cubic InAgRbCsBr6 [F-43m, cubic] | GGA-PBEsol | highest zone-centre vibration of the computed cell: 173.4 cm⁻¹
In2GaP2As [Imm2], (010) surface, 18.4 Å film | r²SCAN | calculated smallest direct gap: 1.165 eV
trigonal Zn2PBr [P3m1, trigonal] | PBE+D3(BJ) | bulk modulus: 37 GPa
monoclinic VBiO4 [C2/c, monoclinic], silicon dopant on a bismuth site, 1-in-4 replacement | r²SCAN | lattice constant a: 7.083 Å | lattice constant b: 11.38 Å | lattice constant c: 4.876 Å | mean distance from the doped site to its 8 nearest neighbours: 2.129 Å | change in volume per atom: -7.817 %
orthorhombic ordered NbAs0.5P0.5 [Imm2, orthorhombic] | GGA-PBE (remark: doubtful: it includes the strain energy of another functional's geometry) | formation energy: -0.86 eV/atom
GaNbS2Se2 [Pm], neutral S vacancy (2-fold site), 24-atom cell, from the pure elements | r2SCAN+D3(BJ) | formation energy: 1.29 eV
cubic Co3Mo [Pm-3m, cubic] | GGA-PBEsol | formation energy: -0.05 eV/atom; vs measured: Co3Mo (P63/mmc): formation enthalpy -21.2 kJ/mol (298 K, solid-electrolyte emf data)
orthorhombic SnSrO3 [Imma, orthorhombic], neutral strontium-on-tin antisite, supercell of 30 atoms | revPBE+D3(BJ) | net spin moment of the cell: 2 μB | largest spin moment on one atom: 0.240 μB
tetragonal Al2BiLaO6 [P4_2/mcm, tetragonal] | SevenNet-0+D3(BJ) (machine-learned potential) | formation energy: -2.83 eV/atom
rhombohedral ordered Mg0.5Cd0.5TiO3 [R3, rhombohedral] | PBE+U | hole mass (harmonic mean over directions): 1.821 m_e | energy of mixing from CdTiO3 and MgTiO3 in the R3c structure: 13.23 meV/atom
rhombohedral ordered Sc0.4In0.2Al0.4N [R3m, rhombohedral], neutral aluminum-on-indium antisite, pure-element reservoirs, 40-atom supercell | SevenNet-l3i5+D3(BJ) (machine-learned potential) | formation energy: -2.76 eV
B19 TiPt [Pmma], neutral Ti-on-Pt antisite, 32-atom cell, Ti-rich | r2SCAN+SOC (remark: doubtful: it includes the strain energy of another functional's geometry) | formation energy: -0.05 eV
rhombohedral Cu3Ag2Cl4Br (11-20) surface [R3m, rhombohedral], d_slab = 7.9 Å | DFT-LDA | calculated smallest direct gap: 1.167 eV
SnO [Pmn21] | GLLB-SC | calculated smallest direct gap: 3.123 eV; vs measured: SnO (P4/nmm): smallest direct gap 2.5 eV
orthorhombic ordered W0.75Mo0.25Te2 [Pmm2, orthorhombic], bismuth dopant on a tellurium site (site 3 of 4), 1-in-16 replacement | PBE+D3(BJ) | substitution energy: 1.40 eV
ThAg2 [P6/mmm], (11-20) surface, 7.2 Å film | PET-MAD-S 1.6 (machine-learned potential) | surface energy: 1.31 J/m2
tetragonal CuFe (110) surface [P4/mmm, tetragonal], d_slab = 5.2 Å | LDA (VWN) | net magnetic moment: 1.41 μB/atom
tetragonal RuZrCaSrO6 [I-4, tetragonal] | GGA-PBEsol | density: 5.554 g/cm³ | mean distance to the nearest neighbour: 2.088 Å | lattice constant a: 5.560 Å | lattice constant c: 8.046 Å | mean distance from Sr to its 12 nearest neighbours: 2.819 Å | mean distance from Ca to its 12 nearest neighbours: 2.812 Å
trigonal PtSeTe (10-10) surface [P-3m1, trigonal], d_slab = 10.2 Å | r²SCAN | work function: 5.10 eV
rhombohedral Si3C [R-3m, rhombohedral] | DFT-LDA | density of states within about 0.4 eV of the Fermi level: 0.203 states/eV per atom
rhombohedral ordered AlIn0.5Ga0.5O3 [R3, rhombohedral] | SevenNet-l3i5 (machine-learned potential) | elastic Debye temperature: 648.7 K
ZrSnSe4 [P2/m] | LDA (VWN) | density of states within about 0.2 eV of the Fermi level: 0.263 states/eV per atom
orthorhombic ordered Sn0.5Si0.5O2 [C222_1, orthorhombic], neutral tin vacancy, supercell of 24 atoms | HSE06@PBE (remark: doubtful) | calculated widest gap near the Fermi level: 2.309 eV
monoclinic Ni4Pd2Fe (100) surface [C2/m, monoclinic], d_slab = 8.5 Å | GGA-PBEsol | work function: 4.82 eV
trigonal Ni2MgO3 (10-10) surface [P-3m1, trigonal], d_slab = 5.1 Å | PW91 | net magnetic moment: 0.30 μB/atom
monoclinic Te8I [C2, monoclinic], dopants far apart | MS2 (remark: doubtful: it includes the strain energy of another functional's geometry) | interaction energy of the pair (negative for attraction): -0.177 eV
rhombohedral ordered InGa0.5Al0.5O3 [R3, rhombohedral] | PBE0@PBE | calculated widest gap near the Fermi level: 4.476 eV | calculated gap between filled and empty levels: 4.476 eV
cubic CoMnTi2 [Fm-3m, cubic], neutral titanium-on-manganese antisite, pure-element reservoirs, 32-atom supercell | r2SCAN+rVV10 (remark: doubtful: it includes the strain energy of another functional's geometry) | formation energy: 1.66 eV
2H-WSSe [P63mc], sheet, 4 layers | PBE+D3(BJ) (remark: doubtful) | work function: 3.28 eV
rhombohedral HgSc3NaSbAs3 [R3m, rhombohedral] | PET-OMat-S (machine-learned potential) | formation energy: -0.46 eV/atom
Pb3Sn, (0001) film, about 11 Å thick, with In for the outermost Pb | GGA-PBEsol (remark: doubtful) | work function: 4.24 eV
rhombohedral ordered HgSe0.5Te0.5 (11-20) surface [R3m, rhombohedral], d_slab = 4.5 Å | PBE+D3 | electron affinity: 3.42 eV